Simulation summary

GGA-PBEsol predicts that ordered Ba0.5Ca0.5ZrO3 (Imm2) has an a of 5.837 Å, a b of 8.126 Å, a lattice parameter c of 5.792 Å, a density ρ of 5.510 g/cc, an average nearest-neighbor distance of 2.163 Å and a closest atom–atom distance of 2.066 Å.
GGA-PBE gives Zr substituting for Hf (next to 6 N) in Hf3CN2 (P-3m1) (under +0.8% of biaxial strain in the (0001) plane ({111} on the underlying cubic axes), 8.33% Zr) an a of 3.274 Å, a lattice parameter c of 7.893 Å, an average nearest-neighbor distance at the 6-coordinate dopant site of 2.308 Å and a relative change in mean atomic volume of 0.133 %.
PBE+D3(BJ) predicts that a substitutional I impurity at the Te site (ITe) (site 2 of 3) in ordered GaTe0.5Se0.5 (Cm) (1 in 9) has an a of 16.75 Å, a b of 3.995 Å, a lattice parameter c of 10.08 Å, an average nearest-neighbor distance at the 3-coordinate dopant site of 2.844 Å and a relative change in mean atomic volume of 0.211 %.
PBE+D3(BJ) gives Sb2STe2 (R3m) an a of 4.144 Å, a lattice parameter c of 28.68 Å, a density ρ of 6.198 g/cc, an average nearest-neighbor distance of 2.899 Å and a mean interlayer distance of 9.559 Å.
GGA-PBEsol gives Cl substituting for O in cubic ReO3 (Pm-3m) (1 in 24) an a of 3.764 Å, an average nearest-neighbor distance at the 2-coordinate dopant site of 2.311 Å and a relative change in mean atomic volume of -0.271 %.
GGA-PBE predicts that Pb3Si3N8 (P-6) has an a of 8.443 Å, a lattice parameter c of 3.216 Å, a density ρ of 6.840 g/cc, an average nearest-neighbor distance of 1.865 Å and a mean nearest-neighbour (NN) distance of lead for a coordination number of 4 of 2.160 Å.
PBE+D3(BJ) predicts that Ge2P2Te (P-3m1) has an a of 3.604 Å, a lattice parameter c of 10.04 Å, a density ρ of 4.920 g/cc, an average nearest-neighbor distance of 2.440 Å and a mean interlayer distance of 10.04 Å.
GGA-PBE predicts that a substitutional B impurity at the N site (BN) (next to 2 Sc and 4 Zr) in Zr3ScN4 (Pm-3m) (1 in 16) has an a of 4.595 Å, an average nearest-neighbor distance at the 6-coordinate dopant site of 2.305 Å and a relative change in mean atomic volume of 1.305 %.
GGA-PBEsol predicts that PbSi2Ge3 (Cm) has an a of 7.105 Å, a b of 12.23 Å, a lattice parameter c of 4.054 Å, a density ρ of 5.525 g/cc, an average nearest-neighbor distance of 2.444 Å and a mean nearest-neighbour (NN) distance of lead for a coordination number of 4 of 2.697 Å.
r²SCAN gives a substitutional P impurity at the S site (PS) in BaNa2S2 (P-3m1) (1 in 12) an a of 4.572 Å, a lattice parameter c of 7.517 Å, an average nearest-neighbor distance at the 7-coordinate dopant site of 3.055 Å and a relative change in mean atomic volume of 0.978 %.
GGA-PBE gives Cd3Hg2Te5 (R3m) an a of 4.695 Å and a lattice parameter c of 57.42 Å.
GGA-PBE gives a substitutional Si impurity at the Ga site (SiGa) (site 1 of 2) in In3Ga2AlP6 (P3m1) (1 in 6) an a of 4.064 Å, a lattice parameter c of 19.76 Å, an average nearest-neighbor distance at the 4-coordinate dopant site of 2.335 Å and a relative change in mean atomic volume of -0.090 %.
rev-vdW-DF2 predicts that Cl substituting for Se in MoSeTe (P-6m2) (1 in 8) has an a of 3.424 Å, a lattice parameter c of 13.48 Å, an average nearest-neighbor distance at the 3-coordinate dopant site of 2.545 Å and a relative change in mean atomic volume of 0.049 %.
r²SCAN predicts that m-hafnium oxide has an a of 5.093 Å, a b of 5.159 Å, a lattice parameter c of 5.269 Å, a density ρ of 10.24 g/cc, an average nearest-neighbor distance of 2.066 Å and a cell angle beta (conventional cell) of 99.48 degrees. In the lab, it shows a = 5.117, b = 5.175, c = 5.291 Å (on the paper's own axes) and a density of 10.108 g/cm³ (monoclinic, baddeleyite type, 298 K, X-ray density).
r²SCAN gives a substitutional As impurity at the C site (AsC) (site 2 of 2) in Si2CGe (P3m1) (1 in 8) an a of 3.563 Å, a lattice parameter c of 11.73 Å, an average nearest-neighbor distance at the 4-coordinate dopant site of 2.418 Å and a relative change in mean atomic volume of 5.550 %.
GGA-PBE predicts that SiO2 (P6322) has an a of 5.113 Å and a lattice parameter c of 8.629 Å. In the lab, it shows a = 5.01 Å (β-tridymite (intermediate)).